MgTi2O5 (#36) by rigid-ion Morse (force field) (remark: doubtful: it relaxed to a cell whose proportions differ from the given one's by over 8%) → cell volume per atom 11.9 A^3/atom [observed: MgTi2O5 (Cmcm): volume 11.37 Å³/atom (diffraction)]
CaAl2 (P6/mmm), started as P-3m1 by PET-MAD-S 1.6 (machine-learned potential) → cell volume per atom 22.5 A^3/atom [observed: CaAl2 (Fd-3m): volume 21.49 Å³/atom (diffraction)]
WRe7 (#47), uniaxial strain ∥ [100]: +3% by EAM (force field) → cell volume per atom 15.1 A^3/atom
Pt3IrSi4 (Cm) by PET-OMat-S (machine-learned potential) → cell volume per atom 15.1 A^3/atom
HfZr2TiSi4 (#25) by LAK → cell volume per atom 17.6 A^3/atom
Ge3SiO8 (#3), uniaxial strain ∥ [100]: +4.5% by rigid-ion Morse (force field) → cell volume per atom 9.4 A^3/atom
AlBP2 (#6) by PBE → cell volume per atom 16.2 A^3/atom
SbNbO4 (Pna21) by MACE-MPA-0 (machine-learned potential) → cell volume per atom 14.5 A^3/atom [observed: volume 13.47 Å³/atom (diffraction)]
CrFe3Si4 (R3) by PET-OMat-S (machine-learned potential) → cell volume per atom 11.3 A^3/atom
CaHfH6 (#166) by r2SCAN → cell volume per atom 7.5 A^3/atom
LaAl2 (#65) by PBEsol → cell volume per atom 22.6 A^3/atom
AlBN2 (#187) by r2SCAN+D3(BJ) → cell volume per atom 12.3 A^3/atom
CaBaH4 (#187) by PBE+D3(BJ) → cell volume per atom 14.1 A^3/atom
CuTaO3 (#167), under 4 GPa pressure by PBEsol → cell volume per atom 10.7 A^3/atom
In2AlP2Sb (#156) by PET-OMAD-S (machine-learned potential) → cell volume per atom 26.3 A^3/atom
Ga5P2As3 (Cm) by LDA → cell volume per atom 21.4 A^3/atom
defect pyrochlore AgTaO3 by r2SCAN → cell volume per atom 14.1 A^3/atom [observed: AgTaO3 (R3c): volume 12.10 Å³/atom (diffraction)]
PbAs (P-6m2) by TPSS → cell volume per atom 25.3 A^3/atom
Fe7Co6Ni (P2/m), -0.5% biaxial strain in the (001) plane by PET-OMat-S (machine-learned potential) → cell volume per atom 11.4 A^3/atom
HfTi3N4 (C2/m), -1.2% biaxial strain in the (100) plane by SevenNet-0 (machine-learned potential) → cell volume per atom 10.1 A^3/atom
Li2TaVS6 (#146) by PBE → cell volume per atom 18.7 A^3/atom
WNbS4 (#187) by PBE+D3(BJ) → cell volume per atom 18.0 A^3/atom
AuPb2Sn2 (Ccc2) by MACE-MPA-0 (machine-learned potential) → cell volume per atom 28.2 A^3/atom
AuSbO2 (#99) by PBE+D3(BJ) → cell volume per atom 14.6 A^3/atom
InGa4YN6 (Cm) by GFN1-xTB (tight binding) → cell volume per atom 12.9 A^3/atom
stannite Cu2ZnSnSe4, (001) biaxial strain, ε = +0.8% by SevenNet-0 (machine-learned potential) → cell volume per atom 24.0 A^3/atom [observed: unstrained Cu2ZnSnSe4 (I-42m): volume 22.93 Å³/atom (diffraction)]
Ag2PbBiI (#156) by LDA → cell volume per atom 28.6 A^3/atom
B2 LaAg by PET-OMAD-S (machine-learned potential) → cell volume per atom 26.7 A^3/atom [observed: volume 26.58 Å³/atom (diffraction)]
CuPt-ordered InGaSb2 (#160), under 4 GPa pressure by PBE → cell volume per atom 31.1 A^3/atom
hexagonal La2O3 (#164), (0001) biaxial strain, ε = +1.5% by PBEsol → cell volume per atom 16.1 A^3/atom [observed: unstrained La2O3 (Ia-3): volume 18.62 Å³/atom (diffraction)]
Cr3P (#121), (110) biaxial strain, ε = -2% by PET-OMat-S (machine-learned potential) → cell volume per atom 11.2 A^3/atom
BaMnIrAs2 (#119) by SevenNet-0 (machine-learned potential) → cell volume per atom 21.9 A^3/atom